DFT results

Pb2ZrSnO6 [P4mm] was studied in vdW-DF-C09, where its volume per atom equals 14.3 Å³ per atom.

TaNb2P3 [I4/mmm] (at 12 GPa) was studied in AM05, where its DOS near EF (about ±0.2 eV) equals 0.676 states/eV per atom.

Within PBE+D3(BJ), In3GaSe4 [P3m1] (biaxially strained by +1% in the (0001) plane) is found to have a lattice constant a of 3.994 Å, a unit-cell parameter c of 16.45 Å, a ρ of 5.335 g/cc, an average nearest-neighbour interatomic distance of 2.620 Å, a minimum distance from In to its nearest neighbors of 2.621 Å and a distance from indium to the furthest atom in its first coordination sphere of 2.783 Å.

Within PBEsol, RbKPtI6 [F-43m] is found to have a lattice constant a of 11.10 Å, a ρ of 5.247 g/cc, an average nearest-neighbour interatomic distance of 2.948 Å, a minimum distance from K to its nearest neighbors of 3.927 Å and a distance from potassium to the furthest atom in its first coordination sphere of 3.927 Å.

Within rigid-ion Morse (force field), GeSi3O8 [C2] (uniaxial [010] strain of -1.6%) is found to have an E_strained − E_unstrained of 0.470 meV/atom and an axial stress under uniaxial loading (tensile positive) of -0.642 GPa.

Hf2CrN3 [P-3m1] was studied in PET-OMat-S (machine-learned potential) (remark: not the ground state), where its volume per atom equals 10.6 Å³ per atom.

Within r²SCAN, Rb2InCuCl6 [Fm-3m] (+1.2% biaxial strain in the (001) plane) is found to have a ρ of 3.604 g/cc, an average nearest-neighbour interatomic distance of 2.694 Å, a minimum distance from Cu to its nearest neighbors of 2.383 Å, a distance from copper to the furthest atom in its first coordination sphere of 2.575 Å and a strain perpendicular to the (001) plane of -1.697 %.

Within PBEsol, WMoN2 [P6_3/mmc] (uniaxial [1-100] strain of +3%) is found to have a DOS near EF (about ±0.2 eV) of 0.364 states/eV per atom and an axial stress under uniaxial loading (tensile positive) of 14.67 GPa.

Cd7SSe2Te4 [Cm] (biaxially strained by +1.6% in the (001) plane) was studied in HSE06@PBE, where its calculated minimum vertical band gap equals 1.062 eV.

Experiment gives Al0.5In0.5N (alloy, wurtzite, P63mc) an optical gap of 2.56 eV (film, sputtered on sapphire, degenerate n-type 10^20-10^21 cm-3, Burstein-Moss shifted). Within rSCAN, AlInN2 [P3m1] is found to have a calculated minimum vertical band gap of 1.460 eV.

TiTeO4 [Cmmm] was studied in MACE-MPA-0 (machine-learned potential), where its lowest zone-center optical phonon frequency (negative if imaginary) equals -279.1 cm^-1.

Tl3SbS3 [R3m] (+4.5% shear strain between [0001] and [1-100]) was studied in SevenNet-0 (machine-learned potential), where its E_strained − E_unstrained equals 0.434 meV/atom and its shear stress τ equals 0.107 GPa.

CoNi3GeSi3 [Pm] (biaxially strained by +1% in the (010) plane) was studied in LDA, where its DOS near EF (about ±0.2 eV) equals 0.285 states/eV per atom, its E_strained − E_unstrained equals 0.814 meV/atom and its average in-plane stress (tensile positive) equals 1.071 GPa.

Within GLLB-SC, BaFCl [P4/nmm] (at the lattice parameters of PbFCl) is found to have an effective mass of electrons of 0.51 m_e.

Within PBE, Co2Ni2Si7Ge [Fmm2] is found to have a volume per atom of 13.3 Å³ per atom.

Within PBE, Ni3InSn [Pnma] is found to have a lattice constant a of 7.114 Å, a unit-cell edge length b of 5.250 Å and a unit-cell parameter c of 8.192 Å.

A sheet of W2Te3S (biaxial in-plane strain ε = -1.5%) was studied in rVV10 (remark: doubtful), where its electron affinity (EA) equals 3.86 eV.

LaHfNO2 [Pmma] (at 9 GPa) was studied in r²SCAN, where its lattice constant a equals 5.836 Å, its unit-cell edge length b equals 3.917 Å, its unit-cell parameter c equals 5.862 Å, its ρ equals 9.007 g/cc, its average nearest-neighbour interatomic distance equals 2.123 Å and its minimum distance from O to its nearest neighbors equals 2.005 Å.

Y2PTe2O [P-3m1] was studied in MACE-MPA-0 (machine-learned potential), where its heat of formation equals -1.09 eV/atom.

Within MACE-MPA-0 (machine-learned potential), Zn3InScO6 [R3m] (remark: without LO-TO splitting) is found to have a highest phonon wavenumber at q = 0 (without LO–TO splitting) of 609 cm^-1.

Within mBJ, TiSi4C5 [R3m] (ε_biax = +2% in the (0001) plane, all other strains zero) is found to have a calculated bandgap energy of 1.60 eV.

Within r²SCAN, Fe2CoGa [Fm-3m] is found to have a DOS near EF (about ±0.2 eV) of 0.638 states/eV per atom, an average Fermi velocity of 4.448 10⁵ m/s, a spin polarization near the Fermi level of -54.36 % and a maximum site-projected spin moment of 2.608 μ_B.

In the lab, NbP (non-centrosymmetric body-centred tetragonal (NbAs type), I41md) shows a highest zone-centre phonon of 389.2 cm⁻¹ (single crystal, 300 K, polarized micro-Raman). NbP [P-6m2] was studied in PET-OMat-S (machine-learned potential) (remark: without LO-TO splitting), where its highest phonon wavenumber at q = 0 (without LO–TO splitting) equals 364 cm^-1.

Zr9W3MoCo [P6_3/mmc] was studied in PBE, where its heat of formation equals -0.11 eV/atom.

Within LDA, Cs2AgYF6 [P4/mmm] (P4/mmm order with 67% unlike pairs) is found to have a volume per atom of 18.4 Å³ per atom.

Within revTPSS, CaCuOS [Cmcm] is found to have a calculated bandgap energy of 0.00 eV.

BiIn3O6 [R3] was studied in BLYP, where its calculated bandgap energy equals 1.59 eV.

HfWO5 [I4mm] was studied in HSE06, where its calculated minimum vertical band gap equals 2.938 eV.

Within HSE06@PBE, SnHfO4 [P-42_1m] is found to have a calculated minimum vertical band gap of 4.425 eV.

Sn2GeS3 [P-3m1] was studied in PBE, where its volume per atom equals 23.2 Å³ per atom.

Within WC, NaSr2SiBr [P4mm] (at the lattice parameters of NaSr2SiI) is found to have a DOS near EF (about ±0.2 eV) of 0.171 states/eV per atom.

Sr2ZrRuO6 [C2/m] (uniaxial [100] strain of +2%) was studied in PBEsol, where its DOS near EF (about ±0.2 eV) equals 0.278 states/eV per atom, its spin polarization near the Fermi level equals -95.24 % and its maximum site-projected spin moment equals 1.339 μ_B.